DFT results

Calculations on monoclinic Pb3Ti2SnO9 (space group Cm) (-4.5% uniaxial strain along [001]) with revTPSS yield a mean electron mass of 1.38 electron masses.

With r2SCAN, we obtain for tetragonal YCd2Ga2 (space group I4/mmm) a density of states within about 0.2 eV of the Fermi level of 0.217 states/eV per atom.

With r2SCAN, we obtain for hexagonal YRu2Cu3 (space group P6/mmm) a theoretical band gap of 0.00 eV.

With r2SCAN, we obtain for tetragonal Sr2Ti2P2OF2 (space group I4/mmm) an energy of formation of -2.66 eV per atom.

Calculations on Fe2Co2Pd3 (space group R3m) with PBEsol+DMFT yield a largest lasting moment of a d shell in the paramagnet of 2.540 μB and a largest instantaneous moment of a d shell of 2.791 μB.

With r2SCAN, we obtain for Y4SnSiS2 (space group I-4m2) a density of states within about 0.2 eV of the Fermi level of 0.172 states/eV per atom.

With rev-vdW-DF2, we obtain for monoclinic Pt3SSe5 (space group Cm) a density of states within about 0.2 eV of the Fermi level of 0.209 states/eV per atom.

With r2SCAN, we obtain for rhombohedral LaNiO3 (+2.4% uniaxial strain along [1-100]) (remark: doubtful: the differences between the cells may be largely numerical noise or rounding) a density of states within about 0.2 eV of the Fermi level of 0.294 states/eV per atom.

With HSE06, we obtain for orthorhombic In5GaP4Sb2 (space group Pmm2) a theoretical band gap of 0.57 eV.

With HSE06, we obtain for rhombohedral Ga4Al3NAs6 (space group R3m) an energy of formation of -0.43 eV per atom.

With r2SCAN, we obtain for cubic LiVRuSi (space group F-43m) (on the lattice of LiTaRuSi) a shear modulus (Hill average) of 75.11 GPa, a Young's modulus (Hill average) of 187.6 GPa, an elastic constant C11 of 189.3 GPa, an elastic constant C12 of 92.02 GPa and an elastic constant C44 of 100.5 GPa.

With HISS, we obtain for monoclinic La8Y2Sb2SeS3 (space group C2/m) a theoretical band gap of 0.00 eV.

With r2SCAN, we obtain for tetragonal ScAuIn5 (space group P4/mmm) (-2% uniaxial strain along [001]) a mean transverse strain of 0.739 %.

With rev-vdW-DF2, we obtain for rhombohedral NbS2 (space group R-3m) (-3% uniaxial strain along [11-20], other dimensions held) a density of states within about 0.2 eV of the Fermi level of 0.561 states/eV per atom, a mean Fermi velocity of 4.590 10⁵ m/s, an energy relative to the unstrained cell of 8.712 meV/atom and a uniaxial stress, positive in tension of -5.083 GPa.

With r2SCAN, we obtain for tetragonal Sr2TiRuO6 (space group P4/mmm) (P4/mmm order with 67% unlike pairs) a density of states within about 0.4 eV of the Fermi level of 0.363 states/eV per atom.

With PBEsol, we obtain for orthorhombic Ni2AgAl5 (space group Imm2) an energy of formation of -0.21 eV per atom.

Calculations on monoclinic Lu2Sc3GaN6 (space group Pm) with HSE06 yield an energy of formation of -1.66 eV per atom.

With rev-vdW-DF2, we obtain for orthorhombic SO2 (space group Aea2) (-0.8% uniaxial strain along [100]) (remark: doubtful: two programs disagree under rev-vdW-DF2) a volume of 17.2 Å³ per atom. Measurements on unstrained SO2 (Aea2) find a volume of 18.45 Å³/atom (143 K, diffraction).

Calculations on NiRu6Al (space group P4/mmm) with MACE-MPA-0 (machine-learned potential) yield a volume of 13.6 Å³ per atom.

With PBEsol, we obtain for monoclinic LuZnF5 (space group C2/c) a mean electron mass of 0.52 electron masses.

With PBEsol, we obtain for YMn2Co2 (space group I4/mmm) (remark: not the ground state) a density of 7.364 g/cm³, a mean distance to the nearest neighbour of 2.410 Å, a lattice constant a of 3.911 Å, a lattice constant c of 9.338 Å and a mean distance from the Mn site to its 4 nearest neighbours of 2.304 Å.

With PBEsol, we obtain for triclinic SrAs2Se3S (space group P1) (P1 order with 59% unlike pairs) an energy relative to the P1 order with 54% unlike pairs of 22.23 meV/atom.

With r2SCAN, we obtain for orthorhombic La6In2SnGe (space group F222) a volume of 31.2 Å³ per atom.

With PBE0@PBE, we obtain for InGa2Al3N6 (space group P3m1) (-1.5% biaxial strain in the (0001) plane) a theoretical band gap of 2.93 eV.

With PBEsol, we obtain for orthorhombic Mn4C3O (space group Cmmm) a bulk modulus of 263 GPa.

Calculations on MgCdBe2S4 (space group P3m1) with PBEsol yield a bulk modulus of 71 GPa.

With MACE-MPA-0 (machine-learned potential), we obtain for hexagonal CrB (space group P63/mmc) a volume of 9.0 Å³ per atom. In experiments on CrB (Cmcm), the volume is 8.50 Å³/atom (diffraction).

Calculations on monoclinic Ag3Cl5 (space group C2/m) (+1% uniaxial strain along [010]) with PET-OMat-S (machine-learned potential) yield an energy relative to the unstrained cell of 0.045 meV/atom and a uniaxial stress, positive in tension of 0.063 GPa.

Calculations on wolframite-type NiMoO4 (-2% biaxial strain in the (001) plane) with PBEsol yield a volume of 10.0 Å³ per atom.

With SevenNet-l3i5 (machine-learned potential), we obtain for cubic NpSn3 (space group Pm-3m) an energy of formation of -0.08 eV per atom.

Calculations on Lu2C (space group P-3m1) (on the lattice of Sc2C) with PET-OMat-S (machine-learned potential) yield a bulk modulus of 114 GPa.

Calculations on AgSb2Se4 (space group R-3m) (on the lattice of AgSb2Te4) with rev-vdW-DF2 yield a theoretical band gap of 0.00 eV.